We ran r²SCAN on Ca2Ni21B6 (space group Fm-3m) (remark: the magnetic order is undecided) and found that its largest atomic moment is 0.59 μB, its magnetisation is 0.00 T, its size of the spin polarisation at Fermi level is 0.00 % and its lead of parallel spins over the best other order is -1 meV per magnetic atom.

When D8₈ Mn5Si3 is calculated with r²SCAN, the largest atomic moment is 3.25 μB, the magnetisation is 1.62 T, the size of the spin polarisation at Fermi level is 8 % and the lead of parallel spins over the best other order is 88 meV per magnetic atom. Experiment gives Mn5Si3 (P63/mcm) an ordered moment of 2.3 μB (for Mn, the largest of the sites' moments).